Simulation summary

Task: estimate the DFT-PBEsol result for Ti6NiAl (space group Pm-3) (+0.5% biaxial strain in the (001) plane).
Answer: DOS within ~0.2 eV of E<sub>F</sub> 1.369 states/eV per atom, E<sub>strain</sub> 0.519 meV/atom and average in-plane stress (tensile positive) 1.077 GPa

Q: What does DFT (r2SCAN) give for ordered Ba<sub>0.5</sub>Sr<sub>0.5</sub>Co<sub>2</sub>O<sub>4</sub> (space group P-31m, #162) (remark: not the ground state)?
A: The crystallographic density D<sub>x</sub> is 4.779 g/cm^3, the mean distance to the closest neighbouring atom is 1.967 Å, the unit-cell edge length a is 5.391 Å, the unit-cell parameter c is 8.127 Å and the mean bond length between the Co site and its 4 nearest neighbours is 1.848 Å.

Task: estimate the DFT (r2SCAN) result for SrTlO<sub>6</sub>Br (space group P312, #149).
Answer: c<sub>44</sub> 34.40 GPa, Poisson's ratio ν<sub>H</sub> in the Hill approximation 0.323, polycrystalline longitudinal sound velocity 4.730 km/s, shear sound speed (polycrystalline) 2.420 km/s and Debye temperature Θ<sub>D</sub> from the average sound velocity 329.9 K

Q: What does WC give for Y<sub>3</sub>Rh<sub>2</sub>PdIn<sub>3</sub> (space group P-62m, #189)?
A: The DOS within ~0.2 eV of E<sub>F</sub> is 0.609 states/eV per atom.

Q: What does SevenNet-0 (machine-learned potential) give for Y<sub>2</sub>ScNi<sub>9</sub> (space group R-3m, #166)?
A: The B<sub>0</sub> is 143 GPa.

Q: What does PET-OMAD-S (machine-learned potential) give for LiZnSeH (space group R-3m, #166)?
A: The arithmetic mean of the Voigt and Reuss shear moduli is 18.91 GPa, the VRH-averaged elastic modulus E is 48.14 GPa, the c<sub>11</sub> is 77.40 GPa, the c<sub>12</sub> is 29.43 GPa, the c<sub>13</sub> is 23.06 GPa and the c<sub>33</sub> is 36.84 GPa.

Q: What does hybrid DFT (HSE06) give for In<sub>2</sub>AlPAs<sub>2</sub> (space group P3m1, #156) (at 3 GPa)?
A: The unit-cell edge length a is 4.104 Å, the unit-cell parameter c is 20.19 Å, the crystallographic density D<sub>x</sub> is 4.932 g/cm^3, the mean distance to the closest neighbouring atom is 2.482 Å, the shortest bond length from Al to its first coordination sphere is 2.416 Å and the longest Al bond length in the first coordination shell is 2.478 Å.

Q: What does MACE-MPA-0 (machine-learned potential) give for CsNa<sub>2</sub>SbSe<sub>4</sub> (space group I-42m, #121)?
A: The volume is 35.5 Å3/atom.

Task: estimate the PET-OMAD-S (machine-learned potential) result for Ag<sub>4</sub>Cu<sub>3</sub>Al (space group I4/mmm, #139).
Answer: B<sub>0</sub> 124 GPa

Q: What does HSE06+D3(BJ) give for AsSe (space group C2/c, #15) (at 3 GPa)?
A: The calculated direct band gap is 1.556 eV.

Task: estimate the DFT-PBEsol result for Sc<sub>2</sub>MnVO<sub>6</sub> (space group R3, #146).
Answer: magnetic moment per atom 0.60 μB per atom

Task: estimate the DFT (r2SCAN) result for Ti<sub>3</sub>Ni<sub>4</sub> (space group I4/mmm, #139).
Answer: DOS within ~0.2 eV of E<sub>F</sub> 0.990 states/eV per atom, arithmetic mean of the Voigt and Reuss shear moduli 44.57 GPa, VRH-averaged elastic modulus E 122.4 GPa, c<sub>11</sub> 177.6 GPa, c<sub>12</sub> 160.2 GPa and c<sub>13</sub> 127.9 GPa

Task: estimate the PET-OMat-S (machine-learned potential) result for BaAuN (space group C2/c, #15) (remark: without LO-TO splitting).
Answer: highest-frequency Γ mode without LO–TO splitting 688 cm-1

Q: What does DFT-PBEsol give for Ba<sub>4</sub>Hf<sub>3</sub>O<sub>10</sub> (space group I4/mmm, #139) (-1% uniaxial deformation along [001])?
A: The effective mass of electrons is 0.49 mₑ.

Task: estimate the HSE06+D3 result for C<sub>5</sub>H<sub>11</sub>NO<sub>5</sub> (space group Cc, #9) (remark: doubtful: two programs disagree under rVV10).
Answer: lattice parameter b 10.62 Å

Q: What does PET-OMat-S (machine-learned potential) give for Ta2MoSi2 (space group P4/mbm)?
A: The lowest optical phonon frequency at Γ (imaginary shown as negative) is 90.71 cm-1.

Q: What does rev-vdW-DF2 give for CN<sub>2</sub>OTe<sub>2</sub> (space group P2<sub>1</sub>2<sub>1</sub>2<sub>1</sub>, #19)?
A: The median ħω of optical transitions is 1.840 eV.

Task: estimate the hybrid DFT (HSE06) result for MgSiO<sub>3</sub> post-perovskite (+2.4% uniaxial deformation along [100]).
Answer: effective mass of electrons 0.38 mₑ

Task: estimate the DFT (r2SCAN) result for Fr<sub>2</sub>NiH<sub>4</sub> (space group I4/mmm, #139).
Answer: c<sub>33</sub> 27.18 GPa, c<sub>44</sub> 5.66 GPa, Poisson's ratio ν<sub>H</sub> in the Hill approximation 0.328, polycrystalline longitudinal sound velocity 2.000 km/s, shear sound speed (polycrystalline) 1.012 km/s and Debye temperature Θ<sub>D</sub> from the average sound velocity 116.7 K

Task: estimate the hybrid DFT (HSE06) result for FeCo<sub>9</sub>Ni<sub>2</sub> (space group P3m1, #156).
Answer: DOS within ~0.4 eV of E<sub>F</sub> 0.331 states/eV per atom, electron spin polarization in an energy window around E<sub>F</sub> -33.06 % and highest spin magnetic moment among all atomic sites 3.130 Bohr magnetons

Q: What does PBEsol+DMFT give for LiAgCrO4 (space group I-4)?
A: The highest long-lived on-site d-electron moment in the paramagnetic (PM) phase is 0.093 Bohr magnetons and the largest instantaneous d-shell magnetic moment is 1.687 Bohr magnetons.

Task: estimate the MN15-L result for HfFe2Al (space group Fm-3m) (+2% uniaxial strain along [110]).
Answer: DOS within ~0.2 eV of E<sub>F</sub> 0.834 states/eV per atom, mean carrier speed at the Fermi energy 2.822 10⁵ m/s, electron spin polarization in an energy window around E<sub>F</sub> -40.89 % and highest spin magnetic moment among all atomic sites 2.706 Bohr magnetons

Task: estimate the r2SCAN+rVV10 result for ordered Mo<sub>0.75</sub>W<sub>0.25</sub>Te<sub>2</sub> (space group Imm2, #44) (-0.75% (010) biaxial strain) (remark: doubtful).
Answer: effective mass of electrons 0.48 mₑ

Q: What does PET-OMat-S (machine-learned potential) give for Y2CoWO6 (space group R-3)?
A: The volume is 12.6 Å3/atom.

Q: What does DFT (r2SCAN) give for CsAlCl<sub>2</sub>Br<sub>2</sub> (space group R3m, #160)?
A: The orientationally averaged effective hole mass (harmonic average) is 1.081 mₑ.

Task: estimate the r2SCAN+rVV10 result for C<sub>4</sub>N<sub>5</sub>S<sub>3</sub> (space group P-1, #2) (at 4.5 GPa).
Answer: volume 11.5 Å3/atom
When C4N5S3 (P21/c) at ambient pressure is measured, the volume is 13.66 Å³/atom (293 K, diffraction).

Q: What does hybrid DFT (HSE06) give for MgV<sub>2</sub>O<sub>4</sub> (space group Cmcm, #63) (remark: not the ground state)?
A: The highest spin magnetic moment among all atomic sites is 1.637 Bohr magnetons.
In the lab, MgV2O4 (tetragonally distorted spinel, I-4m2) shows an ordered moment of 0.47 μB (for V, neutron diffraction).

Q: What does MS0 give for CClAs (space group I4mm, #107) (at 1.5 GPa)?
A: The calculated direct band gap is 2.986 eV.

Q: What does DFT-PBEsol give for ordered Hf<sub>0.25</sub>Zr<sub>0.5</sub>Ti<sub>0.25</sub>O<sub>2</sub> (space group I4/mmm, #139)?
A: The volume is 10.4 Å3/atom.

Task: estimate the DFT (LDA) result for zinc-blende HgSe (space group F-43m).
Answer: volume 28.0 Å3/atom
Experimentally, it has a volume of 27.98 Å³/atom (diffraction).

Q: What does SevenNet-0 (machine-learned potential) give for BaIrGa<sub>6</sub> (space group P4/mmm, #123)?
A: The B<sub>0</sub> is 66 GPa.

Task: estimate the hybrid DFT (HSE06) result for AgBiTe (space group C2/c).
Answer: effective mass of electrons 0.20 mₑ